{"formula": "PbAg2SiS3Se", "sg": "P1", "xc": "DFT-PBEsol", "bulk modulus K [GPa]": 41}
{"formula": "Sc4Cu4O4SSe3", "sg": "P4mm", "xc": "optB86b-vdW", "electron band mass [m0]": 1.75}
{"formula": "LaMg4Ge3", "sg": "P4/mmm", "xc": "DFT (LDA)", "volume [A^3/atom]": 21.0}
{"formula": "Ba4SbP", "sg": "P4/mmm", "xc": "MACE-MPA-0 (machine-learned potential)", "volume [A^3/atom]": 42.1}
{"formula": "Ti2Li", "sg": "I4/mmm", "case": "lattice parameters set to Ti2Ag values", "xc": "DFT-PBEsol", "calculated E_g [eV]": 0.00}
{"formula": "ZnY2O4", "sg": "Fd-3m", "xc": "DFT (LDA)", "volume [A^3/atom]": 13.6}
{"formula": "K2Li2TiSe4", "sg": "C2/m", "xc": "DFT-PBEsol", "Hill shear modulus [GPa]": 21.52, "isotropic Young's modulus in the Voigt–Reuss–Hill (VRH) scheme [GPa]": 53.37, "ν (Hill average)": 0.240, "longitudinal sound speed in the polycrystalline material [km s⁻¹]": 4.102, "polycrystalline transverse sound velocity [km s⁻¹]": 2.399}
{"formula": "HfTi2Cu3", "sg": "P-3m1", "xc": "hybrid DFT (HSE06)", "N(E) within ~0.2 eV of E_F [states/eV per atom]": 0.412, "spin polarisation of the electronic states near the Fermi level [%]": -12.70, "maximum site-projected spin moment [Bohr magnetons]": 1.029}
{"formula": "TiMoNiAl", "sg": "F-43m", "xc": "SOGGA11", "volume [A^3/atom]": 14.6}
{"formula": "LiScBr4", "sg": "P2/m", "xc": "r²SCAN+D3(BJ)", "lowest q = 0 optical phonon frequency ν_opt (minus sign if imaginary) [cm⁻¹]": 69.37}
{"formula": "Ti2VCu", "sg": "P4_2/mmc", "case": "lattice parameters set to Ti2VAu values", "xc": "DFT-PBEsol", "N(E) within ~0.2 eV of E_F [states/eV per atom]": 0.980}
{"formula": "TiSiC2", "sg": "P3m1", "case": "-2% [0001] uniaxial strain", "xc": "OFR2", "calculated E_g [eV]": 1.15}
{"formula": "KAgSnCl6", "sg": "P312", "xc": "DFT (r2SCAN)", "lowest q = 0 optical phonon frequency ν_opt (minus sign if imaginary) [cm⁻¹]": 17.15}
{"formula": "Al3NPAs", "sg": "Imm2", "xc": "PBEsol0", "calculated smallest direct gap [eV]": 1.856}
{"formula": "Li2SiO3", "sg": "Cc", "xc": "SevenNet-l3i5 (machine-learned potential)", "volume [A^3/atom]": 10.2, "experiment": "Li2SiO3 (Cmc21): volume 9.83 Å³/atom (298 K, diffraction)"}
{"formula": "Mg2Cd2Se3S", "sg": "Imm2", "xc": "DFT-PBEsol", "remark": "doubtful: the gap is so narrow that the bands may be inverted", "electron band mass [m0]": 0.27}
{"formula": "GaAl6As7", "sg": "R3m", "xc": "DFT-PBEsol", "polycrystalline transverse sound velocity [km s⁻¹]": 3.193, "Θ_D (elastic) [K]": 372.7}
{"formula": "Mg3ZnS3Te", "sg": "R3m", "case": "lattice parameters set to Cd3ZnS3Te values", "xc": "DFT-PBEsol", "lowest q = 0 optical phonon frequency ν_opt (minus sign if imaginary) [cm⁻¹]": 79.42}
{"formula": "rocksalt indium nitride", "sg": "Fm-3m", "case": "+2.25% [110]/[001] shear strain", "xc": "DFT-PBEsol", "N(E) within ~0.2 eV of E_F [states/eV per atom]": 0.016, "energy relative to the unstrained structure [meV/atom]": 2.462, "shear stress [GPa]": 2.810}
{"formula": "Al5N2AsSb2", "sg": "R3m", "xc": "PET-OMAD-S (machine-learned potential)", "volume [A^3/atom]": 17.5}
{"formula": "Al3B2As5", "sg": "R3m", "xc": "DFT (r2SCAN)", "volume [A^3/atom]": 19.2}
{"formula": "CsRbZnSe", "sg": "F-43m", "xc": "PBEsol+D3(BJ)", "electron band mass [m0]": 0.29}
{"formula": "SrCaMgBiSb", "sg": "Cmc2_1", "xc": "DFT (r2SCAN)", "ΔE_f [eV atom⁻¹]": -1.05}
{"formula": "arsenic triselenide", "sg": "C2/m", "xc": "HISS", "calculated smallest direct gap [eV]": 1.351, "experiment": "As2Se3 (phase not stated): smallest direct gap 2.0 eV (single crystal, 300 K, optical absorption)"}